We ran PBEsol on the (110) facet of Sc₄Ni₂GaGe₄ (C2/m, No. 12) (d_slab = 11.4 Å) and found that its mean distance to the nearest neighbour is 2.494 Å, its distance between the film's outermost nuclei is 10.31 Å and its shortest distance between two atoms is 2.267 Å.

We ran LDA on SrPtZn (Pnma, No. 62) and found that its density of states within about 0.4 eV of the Fermi level is 0.350 states/eV per atom.

We ran HSE06 on a Li-for-Ga substitution (Li_Ga) in ZrTiZnGa (I4̄m2, No. 119) (20% Li-doped) and found that its density of states within about 0.4 eV of the Fermi level is 0.573 states/eV per atom.

When a neutral vacant Sc site (Va_Sc) (next to 5 Cl and 1 Ni) in Sc₇NiCl₁₂ (R3̄, No. 148) (40-atom cell, μ_i = μ_i(pure element)) is calculated with PBEsol, the defect formation energy is 2.15 eV.

When the (112̄0) facet of BaPtTeO₆ (P312, No. 149) (d_slab = 10.5 Å) is calculated with HSE06 (remark: doubtful: the cells may differ in a second way, such as a distortion that only some of them made, so their differences needn't come from the stated change), the surface energy is 1.38 J/m2.

When MgHgZn₂Te₂Se₂ (C2, No. 5) is calculated with HSE06, the energy of mixing from MgHgZn2Se4 and MgHgZn2Te4 in the I-42m structure is 9.682 meV/atom.

We ran PBEsol on a Lu-for-Zr substitution (Lu_Zr) in ScZrF₆ (Fm3̄m, No. 225) (sublattice concentration 1/4) and found that its density of states within about 0.4 eV of the Fermi level is 0.513 states/eV per atom.

We ran LDA on the (100) facet of Zr₂Pt₂Ga (C2/c, No. 15) (d_slab = 4.4 Å) and found that its work function is 3.46 eV.

We ran HSE06 on a Ga-for-Sn substitution (Ga_Sn) in ZrSn₂PtS₈ (C2/m, No. 12) (sublattice concentration 1/4) and found that its computed widest gap near the Fermi level is 1.335 eV and its computed gap between filled and empty levels is 0.000 eV.

When Ga₂In₈AsP₃Sb₆ (Pm, No. 6) is calculated with r2SCAN, the energy of mixing from GaIn4As2Sb3 and GaIn4P2Sb3 in the R3m structure is 0.250 meV/atom.

We ran PBEsol on TiMnRhCo (F4̄3m, No. 216) and found that its lattice constant a is 5.936 Å, its density is 8.404 g/cm³, its mean distance to the nearest neighbour is 2.570 Å and its shortest distance between two atoms is 2.570 Å.

When the (110) facet of barium chromate (BaCrO₄) (I4₁/amd, No. 141) (d_slab = 8.3 Å) is calculated with AM05, the electron affinity is 3.86 eV.

We ran HLE17 on Bi substituting for As in Zr3Ti3SiAs2 (P31m) (1 in 6) and found that its density of states within about 0.4 eV of the Fermi level is 0.737 states/eV per atom.

When the (010) surface of Sr2Zn3O5 (Immm) (4.2 Å film) is calculated with PBEsol, the surface energy is 0.74 J/m2.

When TbZrSb (I4/mmm, No. 139) is calculated with r2SCAN, the net moment is 2.23 μB/atom.

We ran r2SCAN on a Li-for-Ga substitution (Li_Ga) in Ga₂S₂Te (I4₁md, No. 109) (sublattice concentration 1/12) and found that its substitution energy is 0.49 eV.

When the (112̄0) facet of La₂YSc (R3m, No. 160) (d_slab = 5.3 Å) is calculated with PBEsol, the work function is 2.91 eV.

When a P-for-O substitution (P_O) (site 2 of 8) in Hf₃ZrO₈ (Pm, No. 6) (sublattice concentration 1/16) is calculated with AM05, the net spin moment of the cell is 0.999 μB and the largest spin moment on one atom is 0.255 μB.

In experiments on MnTe2 (Pa-3), the highest zone-centre phonon is 183 cm⁻¹ (single crystal, polarised Raman scattering). We ran r²SCAN+rVV10 on MnTe2 (P-3m1) (remark: without LO-TO splitting) and found that its top optical phonon is 232 cm-1.

We ran HSEsol on the (010) surface of Ta4W3 (Cm) (8.0 Å film) (remark: doubtful: it includes the strain energy of another functional's geometry) and found that its surface energy is 3.74 J/m2.

We ran PBEsol on the (110) facet of Nb₃Rh (Fm3̄m, No. 225) (d_slab = 6.8 Å) and found that its density of states within about 0.2 eV of the Fermi level is 1.093 states/eV per atom.

We ran EAM (force field) on Fe₂Co₅Pd₅ (C2/m, No. 12) and found that its shear modulus (Hill average) is 55.36 GPa, its Young's modulus (Hill average) is 150.9 GPa, its highest zone-centre vibration of the computed cell is 254.3 cm⁻¹, its Poisson's ratio (Hill average) is 0.363, its longitudinal speed of sound in a polycrystal is 5.057 km/s and its transverse speed of sound in a polycrystal is 2.347 km/s.

We ran PET-MAD-S 1.6+D3(BJ) (machine-learned potential) on FrSnAs (P6₃mc, No. 186) and found that its energy of formation is -0.45 eV/atom.

When a Nb-for-Hf substitution (Nb_Hf) in ScHfRuCo (P4mm, No. 99) (sublattice concentration 1/8) is calculated with r2SCAN, the lattice constant a is 3.185 Å, the lattice constant c is 6.362 Å, the mean distance from the doped site to its 14 nearest neighbours is 2.901 Å and the change in volume per atom is -0.266 %.